First-principles data

Compound	Space group	System	Theory	Remark	Result	expt.
trigonal Al2 C1 Hf4 N1	P-3m1, No. 164	-	PET-OMat-S (machine-learned potential)	-	c44 99.97 GPa	-
Sr2Mn2ZnSn3	I4mm	on the lattice of Sr2Mn2ZnBi3	PBEsol	-	magnetization M 0.8 Bohr magnetons per atom	-
hexagonal B1 C1 Os1	P63mc, No. 186	-	PBE	-	lattice parameter along the a axis 2.762 Å; unit-cell parameter c 8.005 Å; density 13.38 g/cm3; average nearest-neighbor distance 1.810 Å	-
monoclinic S1 Se3 W2	C2/m, No. 12	+3% shear strain between [010] and [100]	GFN1-xTB (tight binding)	-	directionally averaged hole effective mass (harmonic mean) 0.763 m₀; strain-induced change in total energy 0.887 meV atom⁻¹; shearing stress 0.502 GPa	-
Sn5Ge4C	R3m	-	SevenNet-l3i5 (machine-learned potential)	-	c44 16.04 GPa	-
tetragonal Ag1 Rb1 S1	P4/nmm, No. 129	-	RPBE	-	electron band mass 0.21 m₀	-
tetragonal Al3 As2 Sb1	I-4m2, No. 119	-1.5% uniaxial strain along [001]	r2SCAN	-	lattice parameter along the a axis 4.156 Å; unit-cell parameter c 17.25 Å; density 3.931 g/cm3; average nearest-neighbor distance 2.505 Å; shortest Sb–neighbor distance in the first coordination shell 2.618 Å; maximum distance from Sb to its first-shell neighbors 2.618 Å	-
monoclinic Ge1 Pd1 Pt1 Si1	Pm, No. 6	at 7.5 GPa	LDA	-	electronic density of states at the Fermi level N(EF) 0.245 states/eV per atom	-
cubic Co	Fd-3m, No. 227	-	PBEsol	-	electronic DOS in a window of about ±0.2 eV centered on the Fermi energy 1.227 states/eV per atom; spin polarization P close to the Fermi level -63.79 %; maximum spin magnetic moment on a single atom 1.774 μB	Co (P63/mmc): ordered moment 1.71 μB (powder, for Co)
α-PbO2	Pbcn, No. 60	+1% biaxial strain in the (100) plane	PET-OMAD-S+D3(BJ) (machine-learned potential)	-	strain-induced change in total energy 0.693 meV atom⁻¹; direction-averaged in-plane stress σip (positive for tension) 0.836 GPa	-
tetragonal Fe1 Mn1 Si4	I422, No. 97	-	PBEsol	-	magnetization M 0.3 Bohr magnetons per atom	-
hexagonal Ga1 Pb1	P63/mmc, No. 194	-	PBEsol	-	electronic DOS in a window of about ±0.2 eV centered on the Fermi energy 0.401 states/eV per atom; ⟨vF⟩ 10.19 10⁵ m/s; ħω_p (directional average) 7.510 eV; ab-plane unscreened plasma frequency 7.505 eV; unscreened plasma frequency along c 7.522 eV; direction-averaged ρλ 11.28 10⁻¹⁶ Ω m²	-
Na2Hg2CTe	P-6m2	on the lattice of Na2Hg2CSe	LDA	doubtful	electronic DOS in a window of about ±0.2 eV centered on the Fermi energy 0.223 states/eV per atom	-
orthorhombic Cd1 O3 Zn2	Cmc21, No. 36	on the lattice of MgZn2O3	PBE	-	calculated band gap 0.3 eV	-
NbP	I41md	+1% biaxial strain in the (001) plane	PBEsol	-	lattice parameter along the a axis 3.352 Å; unit-cell parameter c 11.17 Å; density 6.554 g/cm3; average nearest-neighbor distance 2.522 Å; shortest P–neighbor distance in the first coordination shell 2.522 Å; maximum distance from P to its first-shell neighbors 2.538 Å	unstrained NbP (I41md): a = 3.331, c = 11.365 Å; unstrained NbP (tetragonal, I41md): density 6.5 g/cm³ (298 K)
monoclinic Ge1 O6 Si1 Zr1	P2, No. 3	-	mBJ	-	electron band mass 3.75 m₀	-
tetragonal Ga2 Li2 Sr1	I4/mmm, No. 139	-	RPBE	-	electronic DOS in a window of about ±0.2 eV centered on the Fermi energy 0.336 states/eV per atom	-
tetragonal Bi1 O3 Sc1	P4mm, No. 99	at 12 GPa	GLLB-SC	-	calculated smallest direct gap 3.883 eV	-
tetragonal Ca1 H1 Mg1 N1	I-4m2, No. 119	-	mBJ	-	calculated smallest direct gap 2.779 eV	-
trigonal Ag1 Au1 In1 Pd1	P3m1, No. 156	-	PBE	-	density 11.76 g/cm3; average nearest-neighbor distance 2.813 Å; lattice parameter along the a axis 3.101 Å; unit-cell parameter c 8.920 Å; average distance from the Au site to its 12 nearest neighbors 3.010 Å	-
tetragonal Hf1 O4 Zr1	P4/mmm, No. 123	at 15 GPa	PBEsol	-	ΔV/V -5.053 %	-
cubic N4 Sn3	I-43d, No. 220	at 20 GPa	PBE+D3(BJ)	-	calculated smallest direct gap 1.633 eV	N4 Sn3 (γ, spinel, Fd-3m) at ambient pressure: band gap 1.6 eV (direct, approximate)
tetragonal Cu1 Na3 O3	P42/mnm, No. 136	+1.5% biaxial strain in the (110) plane	B3LYP	-	calculated band gap 3.0 eV	-
rhombohedral Al1 Mg1 O4 Sc1	R3m, No. 160	+1.5% biaxial strain in the (0001) plane	PBE	-	lattice parameter along the a axis 3.318 Å; unit-cell parameter c 24.75 Å; density 3.383 g/cm3; average nearest-neighbor distance 1.947 Å; shortest Al–neighbor distance in the first coordination shell 1.849 Å; maximum distance from Al to its first-shell neighbors 1.916 Å	-